First-principles data

Task: estimate the HSE result for trigonal La$_{3}$In$_{2}$Ga in No. 164.
Answer: enthalpy of formation -0.62 eV/atom

Q: What does SevenNet-l3i5 (machine-learned potential) give for Ca3SnF2 in Cmcm?
A: The enthalpy of formation is -2.21 eV/atom.

Q: What does HSE give for orthorhombic AgH$_{2}$PO$_{4}$ in No. 43?
A: The enthalpy of formation is -1.49 eV/atom.

Task: estimate the vdW-DF-cx result for orthorhombic RbNa$_{2}$Bi in No. 59 (remark: doubtful: it relaxed to a cell whose proportions differ from the given one's by over 8%).
Answer: enthalpy of formation -0.44 eV/atom

Task: estimate the GGA-PBEsol result for YC2 in C2/m.
Answer: enthalpy of formation -0.32 eV/atom
Experimentally, YC2 (I4/mmm) has a formation enthalpy of -90.9 kJ/mol, or -0.314 eV per atom (give or take 0.059, at 298 K, by Knudsen effusion mass spectrometry).

Task: estimate the r²SCAN result for tetragonal Sc$_{5}$RuAg$_{4}$ in No. 123.
Answer: enthalpy of formation -0.38 eV/atom

Q: What does MACE-MPA-0 (machine-learned potential) give for trigonal Nb$_{2}$Cr$_{3}$Mo$_{4}$ in No. 164?
A: The enthalpy of formation is 0.06 eV/atom.

Task: estimate the GGA-PBEsol result for Hg2Cd6S7Se in P3m1.
Answer: enthalpy of formation -0.50 eV/atom

Q: What does DFT-LDA give for orthorhombic Mn$_{3}$Al$_{2}$Ge in No. 65 (remark: doubtful: it includes the strain energy of another functional's geometry)?
A: The enthalpy of formation is -0.17 eV/atom.

Task: estimate the r²SCAN result for hexagonal YAuSi in No. 194.
Answer: enthalpy of formation -0.93 eV/atom

Q: What does BLYP give for tetragonal Ca$_{2}$MgHg$_{4}$Ga$_{3}$ in No. 115 (remark: doubtful: it includes the strain energy of another functional's geometry)?
A: The enthalpy of formation is -0.12 eV/atom.

Task: estimate the r2SCAN+D3(BJ) result for triclinic C$_{10}$H$_{2}$F$_{4}$O$_{2}$S in No. 2.
Answer: enthalpy of formation -0.49 eV/atom